DFT results

tetragonal Zr2Ga (space group I4/mcm) by revTPSS => volume per atom 19.9 Å³ per atom; vs experiment: volume 20.39 Å³/atom (diffraction)